| Compound | Space group | Case | Theory | Remark | Result | expt. |
|---|---|---|---|---|---|---|
| InGaPBi | No. 25 | - | GGA-PBEsol | - | theoretical density 6.253 g/cm3; average nearest-neighbor distance 2.547 Å; lattice constant a 4.212 Å; b 4.319 Å; c-axis lattice parameter 6.196 Å; average Bi-site bond length (4 nearest neighbors) 2.766 Å | - |
| NbP | Fm-3m | - | r2SCAN meta-GGA | - | theoretical density 6.339 g/cm3; average nearest-neighbor distance 2.532 Å; lattice constant a 5.063 Å; average P-site bond length (6 nearest neighbors) 2.532 Å | NbP (tetragonal, I41md): density = 6.5 g/cm³ (298 K) |
| SnSiO4 | P63 | - | GGA-PBE | - | theoretical density 2.944 g/cm3; average nearest-neighbor distance 1.681 Å; lattice constant a 5.391 Å; c-axis lattice parameter 9.447 Å; average Sn-site bond length (4 nearest neighbors) 1.945 Å | - |
| LuYAg6 | R-3m | - | GGA-PBEsol | - | theoretical density 9.890 g/cm3; average nearest-neighbor distance 2.888 Å; lattice constant a 4.760 Å; c-axis lattice parameter 23.39 Å; average Lu-site bond length (8 nearest neighbors) 2.897 Å | - |
| MnMgSe2 | No. 160 | - | GGA-PBE | not the ground state | theoretical density 3.738 g/cm3; average nearest-neighbor distance 2.558 Å; lattice constant a 4.221 Å; c-axis lattice parameter 20.49 Å; average Mg-site bond length (4 nearest neighbors) 2.592 Å | - |
| wurtzite magnesium monoxide | No. 186 | - | GGA-PBE | - | theoretical density 2.756 g/cm3; average nearest-neighbor distance 1.990 Å; lattice constant a 3.312 Å; c-axis lattice parameter 5.113 Å; average Mg-site bond length (4 nearest neighbors) 1.994 Å | MgO (periclase, cubic, Fm-3m): density = 3.6 g/cm³ |
| Cu | Fm-3m | - | GGA-PBE | - | theoretical density 8.789 g/cm3; average nearest-neighbor distance 2.570 Å; lattice constant a 3.635 Å; average Cu-site bond length (12 nearest neighbors) 2.570 Å | density = 8.96 g/cm³ (fc cubic, 293 K), a = 3.61 Å (cubic) |
| PbSrPt2O6 | P-6m2 | - | r2SCAN meta-GGA | - | theoretical density 9.107 g/cm3; average nearest-neighbor distance 2.172 Å; lattice constant a 5.443 Å; c-axis lattice parameter 5.551 Å; average Pb-site bond length (6 nearest neighbors) 2.722 Å | - |
| CsLiZnF4 | P4/mmm | - | r2SCAN meta-GGA | - | theoretical density 4.133 g/cm3; average nearest-neighbor distance 2.162 Å; lattice constant a 4.037 Å; c-axis lattice parameter 6.933 Å; average Zn-site bond length (6 nearest neighbors) 1.996 Å | - |
| 3R-TaS2 | R3m | - | PBE+D3(BJ) | - | theoretical density 7.248 g/cm3; average nearest-neighbor distance 2.466 Å; lattice constant a 3.300 Å; c-axis lattice parameter 17.86 Å; shortest distance between tantalum and a neighbouring atom 2.465 Å | a = 3.32, c = 17.94 Å (3-layer polytype, powder X-ray diffraction); TaS2 (2s, P63/mmc): density = 6.93 g/cm³ (x-ray) |
| HfZrSnSiO8 | Pmmm | - | GGA-PBEsol | - | theoretical density 6.590 g/cm3; average nearest-neighbor distance 1.967 Å; lattice constant a 3.094 Å; b 6.609 Å; c-axis lattice parameter 6.710 Å; average Zr-site bond length (6 nearest neighbors) 2.089 Å | - |
| WAs | No. 109 | - | r2SCAN meta-GGA | - | theoretical density 13.22 g/cm3; average nearest-neighbor distance 2.555 Å; lattice constant a 3.355 Å; c-axis lattice parameter 11.55 Å; average W-site bond length (6 nearest neighbors) 2.558 Å | - |
| Pb2HfSnO6 | No. 25 | - | GGA-PBE | - | theoretical density 9.274 g/cm3; average nearest-neighbor distance 2.150 Å; lattice constant a 4.152 Å; b 8.250 Å; c-axis lattice parameter 4.222 Å; average Hf-site bond length (5 nearest neighbors) 2.073 Å | - |
| HfVC | No. 156 | - | GGA-PBE | - | theoretical density 9.799 g/cm3; average nearest-neighbor distance 2.132 Å; lattice constant a 3.101 Å; c-axis lattice parameter 4.913 Å; average Hf-site bond length (3 nearest neighbors) 2.264 Å | - |
| InGaAl2Se6 | No. 6 | - | GGA-PBEsol | - | theoretical density 4.589 g/cm3; average nearest-neighbor distance 2.398 Å; lattice constant a 6.122 Å; b 3.831 Å; c-axis lattice parameter 10.99 Å; conventional unit-cell parameter β 90.18 ° | - |
| TiV3O8 | No. 25 | - | GGA-PBE | doubtful: the cells may differ in a second way, such as a distortion that only some of them made, so their differences needn't come from the stated change | theoretical density 4.469 g/cm3; average nearest-neighbor distance 1.851 Å | - |
| CaFe2O4 | P-1 | - | GGA-PBE | not the ground state | theoretical density 4.435 g/cm3; average nearest-neighbor distance 1.941 Å; lattice constant a 5.737 Å; b 5.787 Å; c-axis lattice parameter 6.309 Å; average Fe-site bond length (4 nearest neighbors) 1.872 Å | CaFe2O4 (Pnma): density = 4.68 g/cm³ |
| In2AlP2Sb | P3m1 | - | GGA-PBEsol | - | theoretical density 4.617 g/cm3; average nearest-neighbor distance 2.507 Å; lattice constant a 4.198 Å; c-axis lattice parameter 10.38 Å; average P-site bond length (4 nearest neighbors) 2.512 Å | - |
| galena (lead monosulfide) | No. 225 | (001) biaxial strain, ε = +1.5% | GGA-PBE | - | theoretical density 7.159 g/cm3; average nearest-neighbor distance 2.990 Å; min. Pb–1NN distance 2.990 Å; maximum distance from Pb to its first-shell neighbors 3.046 Å; (001) out-of-plane strain -0.373 % | unstrained PbS (cubic, Fm-3m): density = 7.61 g/cm³ |
| ZrSnTe4 | P-3m1 | - | r2SCAN+D3(BJ) | - | theoretical density 6.258 g/cm3; average nearest-neighbor distance 2.924 Å; lattice constant a 4.052 Å; c-axis lattice parameter 13.44 Å; average Te-site bond length (3 nearest neighbors) 2.924 Å | - |
| BaSnSTe | Pmm2 | - | GGA-PBEsol | - | theoretical density 5.196 g/cm3; average nearest-neighbor distance 2.898 Å; b 5.719 Å; c-axis lattice parameter 10.77 Å; average distance from the Sn site to its first coordination shell 2.879 Å | - |
| Mn3Ge | No. 221 | - | GGA-PBEsol | - | theoretical density 8.497 g/cm3; average nearest-neighbor distance 2.541 Å; lattice constant a 3.593 Å; shortest distance between manganese and a neighbouring atom 2.541 Å | - |
| CuAu-ordered GaP0.5As0.5 | No. 115 | - | GGA-PBEsol | - | theoretical density 4.773 g/cm3; average nearest-neighbor distance 2.388 Å; lattice constant a 3.923 Å; c-axis lattice parameter 5.546 Å; average Ga-site bond length (4 nearest neighbors) 2.402 Å | - |
| ilmenite-type zinc metasilicate | - | - | GGA-PBE | - | theoretical density 5.028 g/cm3; average nearest-neighbor distance 1.833 Å; lattice constant a 4.806 Å; c-axis lattice parameter 14.01 Å; average Si-site bond length (6 nearest neighbors) 1.810 Å | density = 5.253 g/cm³ (ilmenite, X-ray density, powder X-ray diffraction), a = 4.746, c = 13.757 Å (ilmenite) |
| Pb5C4Ge | No. 160 | - | GGA-PBEsol | - | theoretical density 9.270 g/cm3; average nearest-neighbor distance 2.332 Å; average distance from the Pb site to its first coordination shell 2.317 Å | - |
| NiAs-type chromium(II) telluride | No. 194 | ↑↓↑↓ spin stacking of (10-10) planes | GGA-PBEsol | - | theoretical density 7.027 g/cm3; average nearest-neighbor distance 2.768 Å | - |
| BeAu | No. 221 | - | GGA-PBEsol | - | theoretical density 13.62 g/cm3; average nearest-neighbor distance 2.536 Å; lattice constant a 2.928 Å; average Au-site bond length (8 nearest neighbors) 2.536 Å | - |
| GeSc2S4 | No. 119 | - | GGA-PBEsol | - | theoretical density 3.470 g/cm3; average nearest-neighbor distance 2.535 Å; lattice constant a 5.188 Å; c-axis lattice parameter 10.34 Å; average Sc-site bond length (6 nearest neighbors) 2.572 Å | - |
| Li2VSbO6 | No. 83 | - | GGA-PBE | - | theoretical density 4.424 g/cm3; average nearest-neighbor distance 1.982 Å; lattice constant a 5.257 Å; c-axis lattice parameter 3.838 Å; average V-site bond length (6 nearest neighbors) 1.895 Å | - |
| SCl6 | Im-3m | - | r2SCAN+rVV10 | - | theoretical density 2.293 g/cm3; average nearest-neighbor distance 2.157 Å; lattice constant a 7.078 Å; average S-site bond length (6 nearest neighbors) 2.157 Å | - |
| Ga2Al2AsN3 | No. 42 | - | GGA-PBEsol | - | theoretical density 4.861 g/cm3; average nearest-neighbor distance 1.988 Å; lattice constant a 6.749 Å; b 6.843 Å; c-axis lattice parameter 9.182 Å; average N-site bond length (4 nearest neighbors) 1.978 Å | - |
| ReMoO6 | No. 99 | - | GGA-PBEsol | - | theoretical density 5.814 g/cm3; lattice constant a 5.330 Å; c-axis lattice parameter 3.802 Å | - |